Simulation summary

GGA-PBE predicts that the (001) surface of FeB-type TiSi [Pnma] (7.4 Å film) has a density of states within about 0.2 eV of the Fermi level of 1.059 states/eV per atom.

PBE+D3(BJ) predicts that MgCuClBr3 [Cm] has a density of states within about 0.2 eV of the Fermi level of 0.434 states/eV per atom, a spin polarisation near the Fermi level of -57.89 % and a largest spin moment on one atom of 0.418 μB.

GGA-PBE predicts that a two-dimensional crystal of monoclinic SbNbS4 [P2/m] (1-layer slab) has a density of states within about 0.2 eV of the Fermi level of 0.184 states/eV per atom.

r2SCAN meta-GGA predicts that the (100) surface of CoFe [Cmmm] (4.2 Å film) has a density of states within about 0.2 eV of the Fermi level of 0.594 states/eV per atom, a spin polarisation near the Fermi level of -62.23 % and a largest spin moment on one atom of 3.152 μB.

GGA-PBE gives the (010) orthorhombic ordered W0.5Mo0.5 surface [Cmmm] (slab thickness = 9.0 Å) a density of states within about 0.2 eV of the Fermi level of 0.854 states/eV per atom.

revPBE predicts that the (10-10) face of hexagonal ZrN (zirconium nitride) [P63/mmc] (slab thickness = 11.1 Å) has a density of states within about 0.2 eV of the Fermi level of 0.402 states/eV per atom.

DFT-LDA predicts that rhombohedral CdSnPAs [R3m] (remark: doubtful) has a density of states within about 0.2 eV of the Fermi level of 0.098 states/eV per atom.

GGA-PBEsol gives hcp cobalt a density of states within about 0.2 eV of the Fermi level of 0.887 states/eV per atom, a spin polarisation near the Fermi level of -64.65 % and a largest spin moment on one atom of 1.639 μB. When it is measured, the ordered moment is 1.71 μB (powder, for Co).

r2SCAN meta-GGA gives the (001) tetragonal WNbSi4 surface [I41/amd] (slab thickness = 16.0 Å) a density of states within about 0.2 eV of the Fermi level of 0.315 states/eV per atom.

r2SCAN meta-GGA predicts that the (100) tetragonal CuBiOTe surface [P4/nmm] (slab thickness = 6.0 Å) (remark: doubtful) has a density of states within about 0.2 eV of the Fermi level of 0.146 states/eV per atom.

r2SCAN meta-GGA gives the (010) surface of W3Mo [Cmmm] (4.5 Å film) a density of states within about 0.2 eV of the Fermi level of 0.860 states/eV per atom.

DFT-LDA gives MnP-type nickel monosilicide a density of states within about 0.2 eV of the Fermi level of 0.257 states/eV per atom.

DFT-LDA gives a two-dimensional crystal of orthorhombic SnMoS4 [Pmmn] (2L) a density of states within about 0.2 eV of the Fermi level of 0.375 states/eV per atom.

PW91 gives CaCoNiP2 [I-4m2] a density of states within about 0.2 eV of the Fermi level of 0.733 states/eV per atom.

AM05 gives cubic NiTi2 [Fm-3m] a density of states within about 0.2 eV of the Fermi level of 1.873 states/eV per atom and a mean Fermi velocity of 2.095 10⁵ m/s.

GGA-PBEsol gives the (11-20) surface of V2CO [R-3m] (7.3 Å film) a density of states within about 0.2 eV of the Fermi level of 0.843 states/eV per atom.

GGA-PBEsol predicts that the (100) surface of Co2ZrSi2 [I4/mmm] (3.7 Å film) has a density of states within about 0.2 eV of the Fermi level of 0.895 states/eV per atom.

PW91 predicts that tetragonal CoNi2Si6 [I4/mmm] has a density of states within about 0.2 eV of the Fermi level of 0.168 states/eV per atom.

r2SCAN meta-GGA gives a two-dimensional crystal of monoclinic Mo4ReS10 [Cm] (2L) a density of states within about 0.2 eV of the Fermi level of 0.362 states/eV per atom.

GGA-PBEsol predicts that a film with its surfaces parallel to the (001) planes of PdAu (around 12 Å thick, {111} surface in the parent cubic setting, substitutional Pt on the outermost Pd sites) has a density of states within about 0.2 eV of the Fermi level of 0.879 states/eV per atom.

GGA-PBEsol predicts that the (110) tetragonal TiCo2Al surface [P4/mmm] (slab thickness = 6.2 Å) (remark: doubtful) has a density of states within about 0.2 eV of the Fermi level of 0.590 states/eV per atom.

GGA-PBEsol gives the (100) tetragonal LuOs2Si2 surface [I4/mmm] (slab thickness = 6.2 Å) a density of states within about 0.2 eV of the Fermi level of 0.767 states/eV per atom.

GGA-PBE gives the (11-20) trigonal ordered W0.5Mo0.5N surface [P3m1] (slab thickness = 5.8 Å) (remark: doubtful) a density of states within about 0.2 eV of the Fermi level of 0.249 states/eV per atom.

rev-vdW-DF2 predicts that a sheet of NbSeTe [P-3m1] (5 layers) has a density of states within about 0.2 eV of the Fermi level of 0.987 states/eV per atom.

r2SCAN meta-GGA gives C11b niobium disilicide [I4/mmm] a density of states within about 0.2 eV of the Fermi level of 0.285 states/eV per atom and a mean Fermi velocity of 7.290 10⁵ m/s.

GGA-PBE gives orthorhombic HfIrSi2 [Pmn21] a density of states within about 0.2 eV of the Fermi level of 0.395 states/eV per atom.

GGA-PBEsol gives the (100) tetragonal TiNbO4 surface [I-4m2] (slab thickness = 5.9 Å) a density of states within about 0.2 eV of the Fermi level of 0.352 states/eV per atom, a spin polarisation near the Fermi level of 13.12 % and a largest spin moment on one atom of 0.121 μB.

GGA-PBE predicts that the (100) orthorhombic RuNiSnSi surface [Pmn21] (slab thickness = 7.4 Å) has a density of states within about 0.2 eV of the Fermi level of 0.516 states/eV per atom.

r²SCAN+rVV10 gives the (101) surface of RuNiSi4 [P4/mmm] (15.9 Å film) (remark: doubtful: the cells may differ in a second way, such as a distortion that only some of them made, so their differences needn't come from the stated change) a density of states within about 0.2 eV of the Fermi level of 0.272 states/eV per atom.

WC predicts that the (110) L10 NiFe surface (slab thickness = 5.2 Å) has a density of states within about 0.2 eV of the Fermi level of 1.032 states/eV per atom and a largest spin moment on one atom of 2.928 μB.

r2SCAN meta-GGA gives the (110) surface of CdO [Fm-3m] (5.0 Å film) a density of states within about 0.2 eV of the Fermi level of 0.271 states/eV per atom.

GGA-PBE gives the (11-20) surface of PtSb2 [P-3m1] (3.9 Å film) a density of states within about 0.2 eV of the Fermi level of 0.344 states/eV per atom.